First-principles data

OsFe3B4 (space group Pm), +2% biaxial strain in the (001) plane
functional: DFT-PBE
calculated band gap: 0.00 eV

Sc2SiGeO7 (space group Cm, No. 8)
functional: MACE-MPA-0+D3(BJ) (machine-learned potential)
remark: without LO-TO splitting
top zone-centre optical mode: 1028 cm⁻¹

Cd7Se2Te5 (space group R3m, No. 160)
functional: DFT-r2SCAN
me*: 0.09 m0

PbSn (space group R-3m), -3% biaxial strain in the (10-10) plane
functional: DFT-PBE
frequency of the lowest Γ-point optical mode (negative values denote imaginary frequencies): 30.18 cm⁻¹

AlGaInP3 (space group P3m1, No. 156)
functional: DFT-r2SCAN
me*: 0.14 m0

GaS (space group R3m, No. 160)
functional: PBE+D3
calculated band gap: 1.52 eV
observed: GaS (3-layer polytype, R3m): band gap 2.53 eV (nanostructure, optical)

AgCo4Fe2Si (space group R-3m, No. 166)
functional: PET-OMat-S (machine-learned potential)
single-crystal elastic constant C44: 75.14 GPa

Co3MnNb2 (space group P6_3/mmc, No. 194)
functional: PET-OMat-S (machine-learned potential)
bulk modulus K: 196 GPa

WK2O4 (space group C2/m, No. 12), ε_biax = +1.6% in the (001) plane
functional: PET-OMAD-S (machine-learned potential)
V/N: 18.6 Å³ per atom
observed: unstrained WK2O4 (C2/m): volume 18.36 Å³/atom (diffraction)

rhombohedral Bi2Se3 (space group R-3m), +1% biaxial strain in the (0001) plane
functional: PBE+D3(BJ)
unit cell dimension a: 4.187 Å
unit-cell parameter c: 28.11 Å
volumetric mass density: 7.647 g/cm^3
average nearest-neighbor distance ⟨dNN⟩: 2.914 Å
shortest center-to-vertex distance in the Bi coordination polyhedron: 2.873 Å
longest Bi–X distance (X = first-shell neighbor): 3.077 Å
observed: unstrained Bi2Se3 (R-3m): a = 4.13, c = 28.7 Å (single crystal); unstrained Bi2Se3 (paraguanajuatite, R-3m): density 7.68 g/cm³ (single crystal)

Bi2MnEu (space group P4/nmm, No. 129), in the unit cell of CaMnBi2
functional: DFT-PBEsol
magnetization M: 1.72 μB per atom

VMn2SbSe5, two-dimensional crystal
functional: DFT-PBE
remark: doubtful
work function Φ: 5.14 eV